With r²SCAN+rVV10, we obtain for ordered Sn0.375Si0.625C (P3m1) a V/N of 13.1 Å3/atom.

With N12, we obtain for samarium cobalt germanide (SmCoGe) (P4/nmm) a net magnetization of 1.98 Bohr magnetons per atom.

Calculations on C6H11NO5 (P1) (pressurized to 1 GPa) with HSE06+D3 yield a V/N of 7.6 Å3/atom. In the lab, C6H11NO5 (P1) at ambient pressure shows a volume of 8.15 Å³/atom (150 K, diffraction).

With PET-OMat-S (machine-learned potential), we obtain for Rb2CuNiCl6 (P-3m1) a V/N of 25.8 Å3/atom.